{"formula": "HfTa2O6F2", "sg": "Cm", "xc": "DFT-HSE06", "computed energy gap [eV]": 4.71}
{"formula": "Cu4IBr3", "sg": "Amm2", "xc": "r2SCAN+rVV10", "crystallographic density Dx [g/cm3]": 5.43, "E_coh [eV atom⁻¹]": 3.05}
{"formula": "tetragonal SrC2", "sg": "I4/mmm", "measured": "density 3.19 g/cm³ (pycnometry)", "xc": "DFT-PBE", "crystallographic density Dx [g/cm3]": 3.20, "E_coh [eV atom⁻¹]": 5.76}
{"formula": "Tl4TeO5", "sg": "P-1", "xc": "r2SCAN+rVV10", "hole effective mass in the heaviest direction [m0]": 1.83, "DOS effective mass md* for holes [m0]": 1.08, "VB1–VB2 splitting at the VBM [eV]": 0.66, "minimum splitting between the top two valence bands near the VBM [eV]": 0.52}
{"formula": "K3InBr4", "sg": "Pm-3m", "xc": "DFT-HSE06", "computed energy gap [eV]": 2.51}
{"formula": "MoCl3", "sg": "P-62m", "measured": "MoCl3 (C2/c): volume 22.32 Å³/atom (diffraction)", "xc": "r2SCAN+rVV10", "volume per atom [Å³/atom]": 24.5}
{"formula": "Li5Lu5Mg2O12", "sg": "F222", "xc": "r2SCANh", "computed Eg (direct) [eV]": 5.86, "crystallographic density Dx [g/cm3]": 7.11, "energy relative to competing phases [meV per atom]": 46}
{"formula": "HgCd2F6", "sg": "P-3m1", "xc": "DFT-HSE06", "computed Eg (direct) [eV]": 3.92, "crystallographic density Dx [g/cm3]": 7.30, "energy relative to competing phases [meV per atom]": 2}
{"formula": "LuYO3", "sg": "R-3", "xc": "r2SCAN+U", "magnetic moment per atom [μB per atom]": 0.00}
{"formula": "TlRhSnBr6", "sg": "P1", "xc": "vdW-DF-cx", "computed energy gap [eV]": 1.07}
{"formula": "MnPt2Be", "sg": "I4/mmm", "xc": "DFT-r2SCAN", "formation energy from the elements [eV atom⁻¹]": -0.65}
{"formula": "bismuth oxide (Bi2O3)", "sg": "Pnma", "measured": "Bi2O3 (P21/c): density 9.33 g/cm³ (296.45 K), cohesive energy 3.61 eV per atom (heats of formation)", "xc": "r2SCAN+rVV10", "crystallographic density Dx [g/cm3]": 9.09, "E_coh [eV atom⁻¹]": 4.00}
{"formula": "CeFe2Si2", "sg": "I4/mmm", "case": "non-spin-polarized", "xc": "DFT-r2SCAN", "volume per atom [Å³/atom]": 15.1}
{"formula": "manganese(II) metaphosphate (MnP2O6)", "sg": "C2/c", "measured": "MnP2O6 (amorphous): density 2.92 g/cm³ (melt-quenched glass)", "xc": "r2SCAN+U", "crystallographic density Dx [g/cm3]": 3.24}
{"formula": "MgAu2IrO4", "sg": "P2/m", "xc": "DFT-r2SCAN", "crystallographic density Dx [g/cm3]": 11.06, "energy relative to competing phases [meV per atom]": 29, "density of states at the Fermi level [per eV per atom]": 0.50}
{"formula": "NiAs2O6", "sg": "P-31m", "xc": "DFT-PBE", "crystallographic density Dx [g/cm3]": 5.56, "energy relative to competing phases [meV per atom]": -30, "E_coh [eV atom⁻¹]": 4.31}
{"formula": "AgCoCl3", "sg": "R-3c", "case": "compare: mixture", "xc": "BEEF-vdW", "E_f (BEEF-vdW) [eV atom⁻¹]": -0.633, "BEEF-vdW ensemble spread in E_form [eV atom⁻¹]": 0.193, "ensemble error estimate for the energy with respect to the mixture of competing phases [meV per atom]": 15, "ensemble fraction with E < E(competing-phase mixture) [%]": 0.0}
{"formula": "barium metatantalate (BaTa2O6)", "sg": "P4/mmm", "measured": "BaTa2O6 (hexagonal, P6/mmm): density 7.65 g/cm³ (experimental density)", "xc": "DFT-r2SCAN", "crystallographic density Dx [g/cm3]": 7.75, "energy relative to competing phases [meV per atom]": 82}
{"formula": "La2Cu2Ag", "sg": "P4/mbm", "xc": "DFT-PBE", "magnetic moment per atom [μB per atom]": 0.00}
{"formula": "cubic rubidium hexabromostannate", "xc": "GW (G₀W₀@r2SCAN)", "computed energy gap [eV]": 3.51}
{"formula": "Si2O3I2", "sg": "Cm", "xc": "DFT-PBE", "volume per atom [Å³/atom]": 31.0}
{"formula": "Pb2S4O6(SO4)", "sg": "C2", "xc": "DFT-PBE", "magnetic moment per atom [μB per atom]": 0.00}
{"formula": "Pb(OH)3", "sg": "R3", "xc": "DFT-r2SCAN", "formation energy from the elements [eV atom⁻¹]": -1.03}
{"formula": "NaBaAu2Sb2", "sg": "P-3m1", "xc": "r2SCAN+rVV10", "magnetic moment per atom [μB per atom]": 0.00}